Computed values

crystal, symmetry, system, functional, remark, result, measured
Si3GeO8, C2/m, -, DFT (PBEsol), -, average volume per atom 8 Å³/atom, -
C₃Si₁₃, "Pm, No. 6", -, DFT-LDA, -, density of electronic states g(E) within roughly 0.4 eV on either side of the Fermi level 0.118 states/eV per atom, -
InO₃Sc, "P6₃/mmc, No. 194", "In(Sc) (q = 0) center, 30-atom host supercell", HSE06 hybrid DFT, -, calculated width of the largest electronic gap close to EF 3.594 eV; calculated HOMO-LUMO gap 3.594 eV, -
MoS₃TeV, "Pm, No. 6", -, PBE+D3(BJ), -, average volume per atom 19 Å³/atom, -
Cl₃Y, "C2/m, No. 12", -, vdW-DF-cx, -, calculated Eg (direct) 4.532 eV, -
GeO₄Si, "Cc, No. 9", "(010) surface, t_film = 13.3 Å", DFT (PBEsol), -, E_vac − E_VBM 6.8 eV, -
ScGe2SbTe5, P3m1, -, DFT-LDA, -, calculated width of the largest electronic gap close to EF 0.295 eV; calculated HOMO-LUMO gap 0.295 eV, -
Mo₅W, "P2/m, No. 10", -, DFT-LDA, -, calculated energy band gap 0.0 eV, -
Ge₂SSe, "P2₁/m, No. 11", "two-dimensional (2D) nanosheet, thickness 1 layer", DFT-LDA, -, conduction band minimum below the vacuum level 3.7 eV, -
rock-salt InSe, Fm-3m, "(110) surface, 4.2 Å film", DFT (PBE), -, density of electronic states g(E) within roughly 0.2 eV on either side of the Fermi level 0.513 states/eV per atom, -
HfTaC2, P4/mmm, -, DFT (PBE), doubtful: it includes the strain energy of another functional's geometry, formation energy -0.9 eV/atom, -
CdMg₂, "Cmcm, No. 63", "Pb(Mg) center (next to 6 Cd and 6 Mg), substitution level 1/24", DFT (PBE), doubtful, density of electronic states g(E) within roughly 0.4 eV on either side of the Fermi level 0.333 states/eV per atom, -
CdO₂Zn, "P-4m2, No. 115", -, DFT (PBE), -, average volume per atom 15 Å³/atom, -
BiC₂V, "P6₃mc, No. 186", "two-dimensional (2D) nanosheet, thickness 1 layer", PBE+D3(BJ), doubtful, conduction band minimum below the vacuum level 5.1 eV, -
CdHgTe₃Zn, "C2, No. 5", -, r2SCAN meta-GGA, -, cell length a 6.393 Å; unit-cell edge length b 19.36 Å; c-axis length 4.519 Å; density 6.385 g/cm^3; nearest-neighbor distance averaged over all atoms 2.752 Å; mean Zn–neighbor distance (4 nearest neighbors) 2.680 Å, -
S₃Se₂Zn₅, "C2, No. 5", "(100) surface, t_film = 17.3 Å", HSEsol, -, calculated energy band gap 2.3 eV, -
MoSSe, "Cm, No. 8", "two-dimensional (2D) nanosheet, thickness 1 layer", HSE06@PBE, -, conduction band minimum below the vacuum level 3.5 eV, -
Ni₃PtSi₄, "P4mm, No. 99", "Co(Ni) center (site 2 of 3), 16.7% Co-doped", SCAN, -, density of electronic states g(E) within roughly 0.4 eV on either side of the Fermi level 0.205 states/eV per atom, -
AlGaN₂, "R3m, No. 160", "(11-20) surface, t_film = 6.3 Å", DFT-LDA, -, conduction band minimum below the vacuum level 4.0 eV, -
fluorite-type CoSi2, Fm-3m, "Ge substituting for Si, 12.5% Ge", DFT (PBE), "doubtful: the k-mesh, or the interpolation on it, may be too coarse", density of electronic states g(E) within roughly 0.4 eV on either side of the Fermi level 0.363 states/eV per atom, -
Hg₄Se₃Te, "P-43m, No. 215", -, r2SCAN+D3(BJ)-ATM, -, average volume per atom 31 Å³/atom, -
Cu, Fm-3m, "(001) surface, 10.9 Å film", DFT (PBE), -, nearest-neighbor distance averaged over all atoms 2.543 Å; vertical distance between the film's topmost and bottommost nuclei 9.002 Å; separation of the closest pair of atoms 2.531 Å, -
MoTe2, P21/m, "sheet, 3 layers", PBE+rVV10L, -, density of electronic states g(E) within roughly 0.2 eV on either side of the Fermi level 0.329 states/eV per atom, -
Li₂NbO₆Ta, "R3, No. 146", "V(Li) (q = 0) center (site 2 of 2), 40-atom cell, chemical potentials of the pure elements", SevenNet-0 (machine-learned potential), -, formation energy E_f 4.3 eV, -
GeNi₈Si₆Sn, "Amm2, No. 38", -, MACE-MPA-0 (machine-learned potential), doubtful: it relaxed to a cell whose proportions differ from the given one's by over 8%, G_Hill 56.79 GPa; Hill-averaged Young's modulus 152.2 GPa; highest Γ-point phonon frequency of the simulation cell 343.9 cm^-1; mixing enthalpy with respect to Pmm2 Ni₄GeSi₃ and Pmm2 Ni₄SnSi₃ 2.743 meV atom⁻¹; Poisson's ratio from the Hill-averaged bulk and shear moduli 0.340; polycrystalline longitudinal sound velocity 5.807 km/s, -
Si6Ge5Sn, P3m1, -, DFT (PBEsol), -, calculated HOMO-LUMO gap 0.122 eV, -
GaIn₂NSb₂, "I-4m2, No. 119", "(100) surface, t_film = 4.1 Å", PBE+D3, doubtful, electron work function 4.0 eV, -
In₃O₁₂Y₅, "P1, No. 1", -, MACE-MPA-0 (machine-learned potential), -, formation energy -2.9 eV/atom, -
cubic Li₂S, -, -, HSE06 hybrid DFT, -, calculated width of the largest electronic gap close to EF 4.332 eV; calculated HOMO-LUMO gap 4.332 eV, -
Heusler Fe₂SnTi, -, "(110) surface, t_film = 4.2 Å", DFT (PBEsol), doubtful, electron work function 4.2 eV, -
InN₄Sc₃, "Pm-3m, No. 221", -, r2SCAN meta-GGA, -, calculated energy band gap 0.8 eV, -
rhombohedral MoS₂, -, "two-dimensional (2D) nanosheet, 3L", r2SCAN meta-GGA, doubtful, E_vac − E_VBM 5.3 eV, "MoS2 (2H monolayer, P63/mmc): ionisation energy = 6.02 eV (monolayer, UPS)"